[PBE] O'3-sodium manganese dioxide (remark: not the ground state): atomic volume = 11.4 A^3/atom; vs observed: volume = 10.70 Å³/atom (diffraction)
[PBE+rVV10L] MoSn₂S₆ (space group R-3, no. 148), -1% uniaxial strain along [0001]: computed VBM–CBM gap = 0.00 eV
[SevenNet-l3i5 (machine-learned potential)] Mo₂Ag₂Cu (space group I4mm, no. 107), +6.75% shear strain between [100] and [001]: E_strained − E_unstrained = 18.83 meV/atom, shear component of the stress tensor = 5.789 GPa
[r2SCAN] LaSb2As3 (space group P-6m2), +0.75% biaxial strain in the (10-10) plane (remark: doubtful): density of electronic states g(E) within roughly 0.2 eV on either side of the Fermi level = 0.289 states/eV per atom
[r2SCAN] V₂Mn₂O₃F₉ (space group P1, no. 1): magnetic moment per atom = 0.56 Bohr magnetons per atom
[r2SCAN] SnSi₅C₆ (space group C2, no. 5), +1.6% biaxial strain in the (100) plane: conduction-band effective mass = 0.29 m₀
[MACE-MPA-0 (machine-learned potential)] DyHf2Zr (space group Pmm2): atomic volume = 24.3 A^3/atom
[PBEsol] CoAg₂Al (space group P3m1, no. 156), spins ferromagnetic: magnetic moment per atom = 0.29 Bohr magnetons per atom
[PBE] distrontium iridium tetroxide (space group I4/mmm, no. 139): volumetric mass density = 7.181 g/cm3, mean NN distance = 2.137 Å, unit-cell parameter a = 3.955 Å, c lattice constant = 12.76 Å, mean distance between the iridium site and the 6 closest atoms = 2.011 Å; vs observed: a = 3.89, c = 12.92 Å (K2MgF4 type)
[PBE] KScSTe (space group R3m, no. 160), -0.75% uniaxial strain along [11-20]: E_strained − E_unstrained = 0.329 meV/atom, uniaxial stress σ (positive in tension) = -0.469 GPa
[SevenNet-l3i5 (machine-learned potential)] CdZnO2 (space group P3m1), -1% biaxial strain in the (0001) plane: E_strained − E_unstrained = 1.231 meV/atom, average in-plane stress (σxx + σyy)/2 (tensile > 0) = -1.358 GPa
[PBEsol0] PbSnSeTe (space group P3m1): computed VBM–CBM gap = 1.02 eV